crystal  space group  system  experiment  theory  remark  result
hexagonal Zr$_3$Co$_2$Ga$_4$  P-6, no. 174  neutral Co$_{\mathrm{Ga}}$ center (12-fold site), 27-site supercell, all Δμ = 0 relative to the elemental phases  -  GGA-PBEsol  -  defect formation energy 1.3 eV
orthorhombic Fe$_2$AlB$_2$  Cmmm, no. 65  -  volume = 9.28 Å³/atom (diffraction)  SevenNet-l3i5 (machine-learned potential)  -  cell volume per atom 9 Å³ per atom
orthorhombic Ca$_2$SnO$_4$  Pbam, no. 55  Rh$_{\mathrm{Sn}}$ center, 1 in every 4 substituted  -  HSE  -  length of lattice vector a 5.720 angstrom; cell length b 9.670 angstrom; lattice parameter c 3.244 angstrom; mean distance between the dopant and its 6 nearest neighbours 2.034 angstrom; lattice volume change on a per-atom basis -1.523 %
(010) monoclinic InAuAs$_2$ surface  C2/m, no. 12  3.7 Å thick film  -  rMS-RPBEl  doubtful: it includes the strain energy of another functional's geometry  surface energy 0.4 J m⁻²
(100) orthorhombic YIrZn surface  Cmcm, no. 63  6.2 Å thick film  -  LDA  -  electronic density of states near the Fermi level (within about 0.2 eV) 0.483 states/eV per atom
ZrMo3S5Te3  P3m1  -  -  LDA  -  electronic density of states near the Fermi level (within about 0.4 eV) 0.299 states/eV per atom; largest on-site spin moment 0.000 μ_B
hexagonal ordered Hf$_2$Se$_{0.5}$S$_{0.5}$  P-6m2, no. 187  Mo$_{\mathrm{Hf}}$ center (3-fold site), 1 in every 16 substituted  -  r2SCAN+SOC  -  electronic density of states near the Fermi level (within about 0.4 eV) 0.540 states/eV per atom
(110) monoclinic InSnI$_3$ surface  C2/m, no. 12  8.6 Å thick film  -  HISS+SOC  -  calculated lowest direct band-gap energy E$_{dir}$ 2.808 eV
trigonal LaScNi$_2$Si$_2$  P-3m1, no. 164  -  -  GGA-PBEsol  without LO-TO splitting  highest-frequency Γ mode without LO–TO splitting 345 cm-1
triclinic Zr$_2$Cu$_2$P$_3$  P-1, no. 2  O$_{\mathrm{P}}$ center (next to 4 Cu and 3 Zr), 1 in every 12 substituted  -  GAM  -  electronic density of states near the Fermi level (within about 0.4 eV) 0.383 states/eV per atom
(100) tetragonal Ba$_2$ThS$_6$ surface  P4$_2$/nmc, no. 137  10.9 Å thick film  bulk Ba2ThS6 (P42/nmc): band gap = 2.46 eV (optical measurement)  HISS  -  calculated lowest direct band-gap energy E$_{dir}$ 2.906 eV
TlAlI4  P21/c  -  -  r²SCAN  -  length of lattice vector a 8.176 angstrom; cell length b 8.076 angstrom; lattice parameter c 16.30 angstrom
LaNiGeN  P4/nmm  (100) surface, 7.6 Å film  -  r²SCAN  -  surface energy 1.4 J m⁻²
monoclinic Pb$_3$CdSnS$_5$  Cm, no. 8  neutral H$_{\mathrm{i}}$ center, 30-site supercell, all Δμ = 0 relative to the elemental phases  -  PET-MAD-S 1.6 (machine-learned potential)  -  defect formation energy 1.0 eV
monoclinic RhAsP  P2$_1$/c, no. 14  -  -  MACE-MPA-0 (machine-learned potential)  -  Hill shear modulus 83.15 GPa; Young's modulus (Voigt–Reuss–Hill average) 214.8 GPa; Poisson's ratio (Hill) 0.292; polycrystalline longitudinal sound velocity 6.359 km s⁻¹; S-wave velocity of the polycrystalline material 3.449 km s⁻¹; Debye temperature from elastic constants 449.7 K
cubic ScPtNiSn  F-43m, no. 216  neutral Sn$_{\mathrm{Pt}}$ center, 32-site supercell, all Δμ = 0 relative to the elemental phases  -  HSE  doubtful: it includes the strain energy of another functional's geometry  defect formation energy 3.1 eV
orthorhombic Ta$_4$Ga$_2$N  Pbam, no. 55  -  -  r²SCAN  -  cell volume per atom 15 Å³ per atom
tetragonal FeIr$_4$Zn  P4/mmm, no. 123  -  -  r²SCAN  not the ground state  electronic density of states near the Fermi level (within about 0.2 eV) 0.885 states/eV per atom; electron spin polarization in an energy window around E$_F$ -2.77 %; largest on-site spin moment 3.132 μ_B
monoclinic InAlBSb$_3$  Cm, no. 8  -  -  BEEF-vdW  doubtful: it includes the strain energy of another functional's geometry  E$_{form}$ 0.2 eV per atom
K$_2$TcCl$_6$  -  thin film exposing the (111) face, approximately 11 Å thick, with Ag on the outermost K sites  -  vdW-DF3-opt1  -  electronic density of states near the Fermi level (within about 0.2 eV) 1.188 states/eV per atom
monoclinic K$_2$AcBiTe$_4$  P2/m, no. 10  -  -  SCAN  -  E$_{form}$ -1.1 eV per atom
(10-11) rhombohedral Fe$_2$Ir$_3$ surface  R-3m, no. 166  9.2 Å thick film  -  SevenNet-l3i5 (machine-learned potential)  -  surface energy 2.2 J m⁻²
trigonal La$_2$PbI$_2$  P-3m1, no. 164  two-dimensional crystal, 3L  -  HISS+SOC  -  electron affinity 4.1 eV
(100) tetragonal Fe$_2$Co$_2$Ni surface  I4mm, no. 107  4.9 Å thick film  -  HSEsol  -  calculated VBM–CBM gap 0.0 eV